DFT results

PBE run on rutile stannic oxide (P4₂/mnm), relaxed from the Pnnm structure finished: Voigt–Reuss–Hill shear modulus = 84.17 GPa, Young's modulus E in the Hill approximation = 217.1 GPa, C11 = 209.3 GPa, C12 = 140.6 GPa, C13 = 128.2 GPa, C33 = 377.3 GPa; vs experimental value: shear modulus 101.67 GPa (rutile, 298 K, Hill average from single-crystal constants, ultrasonic pulse), Young's modulus 262 GPa (single crystal, Voigt-Reuss-Hill average of ultrasonic elastic constants), C11 261.7 GPa (cassiterite (rutile structure), 298 K), C12 177.2 GPa (single crystal), C13 155.5 GPa (cassiterite (rutile structure), 298 K), C33 449.6 GPa (single crystal)